Compound & Symmetry & Case & Functional & Remark & Result & experimental value \\
\hline
CsSrSb & P6$_{3}$/mmc, no. 194 & - & r2SCAN & - & compression modulus 25 GPa & - \\
LiYO2 & P4/nmm & - & LDA & - & calculated E$_{g}$^dir 1.332 eV & - \\
CuGaCl$_{4}$ & P$\bar{1}$, no. 2 & - & SevenNet-0+D3(BJ) (machine-learned potential) & - & formation energy from the elements -1.03 eV/atom & - \\
CClSb & I4mm, no. 107 & - & DD-RSH-CAM & - & calculated E$_{g}$^dir 4.876 eV & - \\
W$_{7}$Co$_{6}$ & R$\bar{3}$m, no. 166 & -2.4% biaxial strain parallel to (10$\bar{1}$0) & r2SCAN & - & strain component in the direction normal to (10$\bar{1}$0) 2.139 % & - \\
triclinic C9H8BrNS & P-1 & - & r²SCAN+D3(BJ) & doubtful & average electron effective mass 3.47 m0 & - \\
WMoS3Se & - & sheet, +1% uniaxial strain in its plane, at right angles to a shortest lattice vector & r2SCAN & doubtful & ionization potential 6.04 eV & - \\
TiCoGe & Pnma, no. 62 & - & AM05 & - & calculated electronic band gap 0.00 eV & - \\
ordered TiSe$_{1.25}$S$_{0.75}$ & Pm, no. 6 & - & HSE06+D3(BJ) & - & mean atomic volume 19.7 Å^3/atom & - \\
LuMn$_{2}$Sn$_{2}$ & I4/mmm, no. 139 & - & PBEsol & not the ground state & lattice constant a 4.162 Å; unit cell dimension c 11.65 Å; crystallographic density D$_{x}$ 8.598 g/cm³; average nearest-neighbor distance 2.721 Å; shortest bond length from Sn to its first coordination sphere 2.589 Å; maximum distance from Sn to its first-shell neighbors 2.742 Å & - \\
Sb$_{2}$CrO$_{2}$S$_{3}$ & I4/mmm, no. 139 & opposite spins on successive (001) layers & r2SCAN & - & calculated electronic band gap 0.00 eV & - \\
C20H20F6O4PS12 & P-1 & +1.5% uniaxial strain along [010] & r²SCAN+D3(BJ) & - & density of states within about 0.4 eV of the Fermi energy 0.068 states/eV per atom & - \\
titanium(IV) selenide & R$\bar{3}$m, no. 166 & +1.6% biaxial strain parallel to (0001) & r²SCAN+rVV10 & doubtful: the average over energy may be far from the value at the Fermi level itself, and can even change the other way & density of states within about 0.2 eV of the Fermi energy 0.194 states/eV per atom & - \\
ordered Sn$_{1.25}$Si$_{0.75}$Pb & P3m1, no. 156 & under biaxial strain of +3% in the (11$\bar{2}$0) plane, other dimensions fixed & PBEsol & - & density of states within about 0.4 eV of the Fermi energy 0.293 states/eV per atom; strain energy 17.00 meV per atom; average in-plane normal stress (+ tensile, − compressive) 2.631 GPa & - \\
Sr$_{2}$CrTaO$_{6}$ & I4/m, no. 87 & - & r²SCANh & not the ground state & largest atomic spin magnetic moment 2.806 μB; median photon energy hν for optical transitions 9.213 eV & - \\
selenium(VI) oxide & Cmcm, no. 63 & at 4 gigapascals & DD-PBE0 & - & calculated electronic band gap 5.46 eV & - \\
Ga$_{3}$Al$_{5}$Sb$_{7}$As & R3m, no. 160 & - & M06-SX & - & calculated electronic band gap 0.87 eV & - \\
TiSnPtS$_{6}$ & R3, no. 146 & +2% biaxial strain parallel to (0001) & rev-vdW-DF2 & doubtful: the gap is so narrow that the bands may be inverted & hole effective mass (harmonic mean over directions) 0.959 m0 & - \\
TiNbRh$_{6}$Pb$_{4}$ & Cmmm, no. 65 & - & PBEsol & - & formation energy from the elements -0.14 eV/atom & - \\
SrMg6Zn4 & P-6m2 & - & r2SCAN & - & density of states within about 0.4 eV of the Fermi energy 0.359 states/eV per atom; modulus of rigidity (Hill average) 28.14 GPa; polycrystalline Young's modulus (Hill) 69.93 GPa; C$_{11}$ 75.12 GPa; C$_{12}$ 36.76 GPa; C$_{13}$ 21.92 GPa & - \\
Sc$_{4}$GaC$_{2}$Pb & P$\bar{6}$m2, no. 187 & - & LAK & doubtful: it includes the strain energy of another functional's geometry & formation energy from the elements -0.62 eV/atom & - \\
SnSeS & P4/mbm, no. 127 & using the PbSeS cell parameters & HISS+SOC & - & density of states within about 0.4 eV of the Fermi energy 0.025 states/eV per atom & - \\
C$_{22}$H$_{8}$S$_{6}$ & P$\bar{1}$, no. 2 & at 0.5 gigapascals & HSE06+D3 & - & mean atomic volume 12.0 Å^3/atom & C22H8S6 (P-1) at ambient pressure: volume 12.17 Å³/atom (298 K, diffraction) \\
InGaAlTe$_{3}$ & Cm, no. 8 & - & HSE06+D3 & - & mean atomic volume 32.8 Å^3/atom & - \\